According to hybrid DFT (HSE06), Zr2C [P-3m1] (on the lattice of Ti2C) has a calculated E_gap of 0.00 eV.
According to r²SCAN+D3(BJ), C2N2S2Se [Pnma] has a calculated E_gap of 2.36 eV.
At the r²SCAN+SOC level, CaAgGa3 [I-4m2] shows a calculated E_gap of 0.00 eV.
According to HSEsol+SOC, NbIr2Co [Ama2] (keeping the WIr2Co lattice) has a calculated E_gap of 0.00 eV.
At the DFT (r2SCAN) level, ScZn3AlO6 [R3m] (-0.75% biaxial strain parallel to (11-20)) shows a calculated E_gap of 2.61 eV.
According to GW (G0W0 from PBE), C7H3F2N [P2_1/m] (at 1 gigapascals) has a calculated E_gap of 5.65 eV.
According to DFT (r2SCAN), Sc2Ti3N4 [P-3m1] (+2% biaxial strain parallel to (0001)) has a calculated E_gap of 0.00 eV.
Experiment gives unstrained RhPdO2 (R-3m) a band gap of 0 eV (metallic, no gap). According to hybrid DFT (HSE06), RhPdO2 [R-3m] (uniaxially strained by -1.6% along [0001]) has a calculated E_gap of 0.00 eV.
According to DFT-LDA, BaIn6Si2 [P4/mmm] has a calculated E_gap of 0.00 eV.
In experiments on NaScTe2 (R-3m), the band gap is 1.2 eV (powder, optical absorption). At the HSE12s level, NaScTe2 [P6_3/mmc] shows a calculated E_gap of 1.43 eV.
According to DFT (r2SCAN), ScVO3 [Pnma] (uniaxially strained by -0.5% along [010]) has a calculated E_gap of 0.35 eV.
According to SOGGA11, CeYAu4In2 [P4/mmm] has a calculated E_gap of 0.00 eV.